A S_N center (site 1 of 4) in ordered MgGe₀.₅Si₀.₅N₂ [#7] (12.5% S substitution) was studied in rSCAN, where its cell spin magnetic moment equals 0.980 μ_B and its largest local magnetic moment (spin contribution) equals 0.131 μ_B. YGaScInN4 [Pmm2] was studied in DFT (PBE) (remark: doubtful), where its m_h* (harmonic average over directions) equals 0.576 m₀. Within DFT (PBEsol), the Pb₂SnSeTe₂(101̄0) surface [#164] (t_film = 7.7 Å) is found to have a mean nearest-neighbour distance of 2.932 Å, a distance between the top and bottom atomic planes of the slab of 7.180 Å and a separation of the closest pair of atoms of 2.844 Å. gamma-gallium(II) selenide [#160] was studied in DFT-LDA, where its calculated smallest valence-to-conduction band gap at the same k-point equals 0.730 eV. In the lab, GaSe (R3m) shows a band gap of 2.0 eV. the NiMnTe₂(101̄0) surface [#164] (t_film = 13.9 Å) was studied in DFT (PBEsol), where its WF equals 4.67 eV. Within r2SCAN+D3(BJ), MoS₃ (molybdenum trisulphide) [#130] is found to have a V/N of 23.5 Å3/atom. the SnZnPAs(010) surface [#9] (t_film = 12.3 Å) was studied in HSE03, where its calculated bandgap energy equals 0.99 eV. Within PBE+D3(BJ), a W_Nb⁰ center in WNbS₂Se₂ [#187] (24-site supercell, all Δμ = 0 relative to the elemental phases) is found to have a formation energy E_f of 0.68 eV. Sc3AlN4 [R-3m] was studied in optB88-vdW (remark: doubtful: it includes the strain energy of another functional's geometry), where its heat of formation equals -1.98 eV atom⁻¹. Within PBE+D3(BJ), PtSnNbS₆ [#8] is found to have a DOS within ~0.2 eV of E_F of 0.401 states/eV per atom. The (100) surface of cotunnite (PbCl2) [Pnma] (15.1 Å film) was studied in optB86b-vdW, where its CBM depth below vacuum equals 3.07 eV. Within r2SCAN meta-GGA, a slab cut parallel to the (001) plane of SnCuAg (roughly 13 Å in thickness, outermost Sn sites occupied by Sb) is found to have a WF of 4.79 eV. Within r2SCAN+D3(BJ), a Cl_Se center (next to 3 Ta) in MoTaSe₄ [#187] (site fraction 1/16) is found to have an a-axis length of 3.365 Å, a lattice parameter c of 12.96 Å, an average bond length at the dopant site (3 nearest neighbors) of 2.578 Å and a relative change in volume per atom of -0.661 %. NiB [Cmcm] was studied in DFT (PBEsol), where its DOS within ~0.4 eV of E_F equals 0.309 states/eV per atom. SeS₃ [#229] was studied in rev-vdW-DF2 (remark: doubtful: the cell and its end members may not have kept one structure), where its mixing enthalpy (reference states: Se and S, both in space group Pm3̄m) equals 6.374 meV per atom. Within DFT (PBE), a V_As⁰ center (8-fold site) in WAs₂ (tungsten diarsenide) [#12] (36 atoms per supercell) is found to have a DOS within ~0.4 eV of E_F of 0.466 states/eV per atom. Within DFT (PBEsol), the (010) surface of InGa3P2As2 [Cm] (4.0 Å film) is found to have a CBM depth below vacuum of 3.72 eV. The (001) surface of Ag2CO3 [P21/m] (4.9 Å film) was studied in PET-OMat-S+D3(BJ) (machine-learned potential), where its specific surface energy equals 0.59 J/m^2. Within DFT (PBE), ordered W₀.₅Mo₀.₅N [#156] is found to have an a-axis length of 2.861 Å and a lattice parameter c of 11.52 Å. Within DFT (PBEsol), MoW₂TeO₁₂ [#1] is found to have a mass density of 6.111 g/cm^3, a mean nearest-neighbour distance of 1.827 Å, an a-axis length of 3.875 Å, a b-axis lattice constant of 7.374 Å, a mean Mo–neighbor distance (6 nearest neighbors) of 1.914 Å and a mean Te–neighbor distance (6 nearest neighbors) of 1.928 Å. The (111) surface of Sc [Fm-3m] (8.1 Å film) was studied in r2SCAN meta-GGA, where its DOS within ~0.2 eV of E_F equals 2.092 states/eV per atom. A V_N⁰ center (site 1 of 4) in α-trisilicon tetranitride (28 atoms per supercell) was studied in PBE+D3(BJ), where its calculated largest energy gap near the Fermi level equals 1.427 eV and its calculated electronic gap between occupied and empty levels equals 0.407 eV. In the lab, undoped Si3N4 (P31c) shows an optical gap of 5.6 eV (powder, diffuse reflectance edge). Within r2SCAN+rVV10, an Oᵢ⁰ center in ordered Ba₀.₅Ca₀.₅NbO₃ [#38] (30 atoms per supercell) is found to have a DOS within ~0.4 eV of E_F of 0.211 states/eV per atom. WHfO₄ [#47] was studied in DFT (PBEsol), where its DOS within ~0.4 eV of E_F equals 0.485 states/eV per atom.